{"compound": "monoclinic Fe3Na7O10", "space_group": "C2, no. 5", "method": "r2SCAN+U", "mass per unit volume [g cm⁻³]": 3.69}
{"compound": "A-type Eu2O3", "method": "r2SCAN+rVV10", "ΔEf [eV atom⁻¹]": -3.2, "measured": "Eu2O3 (Ia-3): formation enthalpy -1651.4 kJ/mol, or -3.4231 eV/atom (298 K)"}
{"compound": "rhombohedral LiMgP", "space_group": "R-3m, no. 166", "method": "LAK", "net spin moment [μB per atom]": 0.0}
{"compound": "orthorhombic LiNa5Sb2", "space_group": "Pmmn, no. 59", "method": "r2SCAN", "net spin moment [μB per atom]": 0.0}
{"compound": "tetragonal AgCd2InSe4", "space_group": "P-42c, no. 112", "method": "r2SCAN+rVV10", "V/N [A^3/atom]": 28}
{"compound": "monoclinic CrF5Ti", "space_group": "C2/c, no. 15", "method": "r2SCAN+U+rVV10", "ΔEf [eV atom⁻¹]": -3.2}
{"compound": "hexagonal AlO4P", "space_group": "P6_3mc, no. 186", "method": "r2SCAN+U", "net spin moment [μB per atom]": 0.0}
{"compound": "tetragonal BF2N2P", "space_group": "P-42_1m, no. 113", "method": "optB86b-vdW", "V/N [A^3/atom]": 10}
{"compound": "monoclinic CoMn3O4", "space_group": "Pm, no. 6", "method": "HSE06", "theoretical bandgap energy [eV]": 1.6}
{"compound": "Ba2P2O7", "space_group": "C2/m", "method": "PBE", "V/N [A^3/atom]": 17, "measured": "Ba2P2O7 (Pnma): volume 16.36 Å³/atom (296 K, diffraction)"}
{"compound": "Mg5SeS4", "space_group": "R-3m", "method": "HSE06, on the structure from r2SCAN+rVV10, of the electrons alone, at long wavelengths", "index of refraction calculated with HSE06": 2.267, "HSE06-calculated refractive-index anisotropy Δn": 0.008}
{"compound": "cubic Cl6RbSb", "space_group": "F-43m, no. 216", "method": "PBE", "ΔEf [eV atom⁻¹]": -1.1}